compound, functional, mean atomic volume [Å³/atom], measured
B2 RuSc, "PET-MAD (a learned potential that was trained on r2SCAN), at its own relaxed structure and not DFT's", 16.3, volume = 16.43 Å³/atom (diffraction)